1. PbSnO2, atomically thin sheet, in-plane uniaxial ε = +1%, ⊥ shortest lattice translation: hybrid DFT (HSE06) calculated E_g 3.26 eV
2. monoclinic CuGaW2O8 in P2: DFT (PBE) hole eff. mass (directional harmonic avg.) 3.008 mₑ
3. marcasite-type RuSb2: r²SCAN+rVV10 θ_D^el 377.9 K [lab value: Debye temperature 359 K (single crystal, calorimetric, specific heat)]
4. orthorhombic In3Sn in Cmmm: DFT (r2SCAN) formation energy per atom 0.05 eV atom⁻¹